Simulation summary

Within r²SCAN, Zn3H2Cl4 (Fdd2) is found to have an atomic volume of 23.8 Å^3/atom.
OH3F (R3m) was studied in PBE, where its magnetic moment equals 0.00 μB per atom.
Within r²SCAN, CrB3P5 (P3m1) is found to have a magnetic moment of 0.00 μB per atom.
Within r²SCAN, BaSnS3 (Pnma) is found to have a density of 4.70 g/cm3, an energy above the convex hull of competing phases of 3 meV per atom and an E_coh of 4.16 eV per atom. When BaSnS3 (monoclinic) is measured, the density is 4.14 g/cm³ (experimental).
Within PBE, Cs3TlSn4 (Ama2) is found to have an energy above the convex hull of competing phases of -14 meV per atom.
alpha-tin monoxide was studied in optB86b-vdW, where its E_exf equals 29.9 meV/Å^2.
NbBeB (P63/mmc) was studied in r²SCAN, where its magnetic moment equals 0.00 μB per atom.
ScIrS3 (Pnma) was studied in r²SCAN, where its atomic volume equals 17.4 Å^3/atom.
Within r²SCAN, iron diboride (P6/mmm) is found to have an atomic volume of 7.5 Å^3/atom. In experiments on it, the volume is 8.12 Å³/atom (diffraction).
YbZrF6 (Fm-3m) was studied in r²SCAN, where its magnetic moment equals 0.00 μB per atom.
CaRh2As2 (I4/mmm) was studied in r²SCAN, where its E_f equals -0.84 eV per atom.
Cr2TeO6 (P21212) was studied in r²SCAN+U, where its atomic volume equals 10.4 Å^3/atom. Experiment gives Cr2TeO6 (P42/mnm) a volume of 10.35 Å³/atom (diffraction).
TlBiPo2 (R-3m) was studied in r²SCAN+rVV10, where its E_f equals -0.22 eV per atom.
Within an optimally tuned hybrid (PBE-based, with a spin-orbit correction), GaPO4 (I-4) is found to have a computed E_g^dir − E_g (optimally tuned hybrid) of 0.23 eV.
Within PBE, Pt5P2 (C2/c) is found to have an atomic volume of 17.2 Å^3/atom.
Ta3V3IrAu (R3) was studied in r²SCAN, where its density equals 14.37 g/cm3, its E_coh equals 6.34 eV per atom and its density of states at the Fermi level equals 0.78 per eV per atom.